Q: What does PET-OMat-S (machine-learned potential) give for GaCuCd4O6 [P2/m, monoclinic] (at a pressure of 1.5 GPa)?
A: The cell volume per atom is 13 Å³ per atom.

Experimentally, ZnSe (F-43m) has a highest zone-centre phonon of 205 cm⁻¹ (zinc blende, powder, 300 K, Raman scattering).
Q: What does PBE give for zincblende ZnSe [F-43m, cubic] (remark: without LO-TO splitting)?
A: The ω_max(Γ) is 194 1/cm.

As measured, unstrained ZnO (phase not stated) has a band gap of 3.37 eV (intrinsic ZnO).
Q: What does HSE06@PBE give for rocksalt ZnO [Fm-3m, cubic] (under biaxial strain of -3% in the (110) plane)?
A: The computed band gap is 2.5 eV.

Task: estimate the PBEsol result for TiTa5C6 [Cmmm, orthorhombic] (remark: doubtful: the k-mesh, or the interpolation on it, may be too coarse).
Answer: lattice parameter b 13.23 Å, d_min(Ta–first shell) 2.182 Å and longest Ta–X distance (X = first-shell neighbor) 2.247 Å

Q: What does PBE give for SnPbCs2Br6 [P4/mmm, tetragonal] (using the Cs2PbSnI6 cell parameters)?
A: The computed band gap is 1.7 eV.

Experiment gives WS2 (R3m) an optical gap of 2.07 eV (3R).
Q: What does r²SCAN give for 3R-WS2 [R3m, rhombohedral]?
A: The computed band gap is 1.1 eV.

Task: estimate the LDA result for Ag3Cu3In2 [Pm].
Answer: near-Fermi-level density of states (DOS, window half-width ≈ 0.2 eV) 0.303 states/eV per atom

Q: What does PBEsol+SOC give for Ga2AlB3N6 [P3m1]?
A: The computed band gap is 2.7 eV.